Calculations on face-centered cubic Ni with PBEsol yield a magnetic moment of 0.59 μ_B/atom. Experimentally, it has a saturation moment per atom of 0.616 μB (fcc, ground state, T = 0).
Calculations on tetragonal BaFe2As2 [I4/mmm] (+3% uniaxial strain along [110]) with PBE (remark: doubtful) yield an atomic volume of 20.0 Å3/atom. Experiment gives unstrained BaFe2As2 (I4/mmm) a volume of 20.43 Å³/atom (293 K, diffraction).
Calculations on Fe2Co [Fmmm] (+0.75% biaxial strain in the (010) plane) with PBEsol yield an atomic volume of 11.0 Å3/atom.
With MEAM (force field), we obtain for MnCoNi2 [Pmmm] (-1% uniaxial strain along [001]) an atomic volume of 11.3 Å3/atom.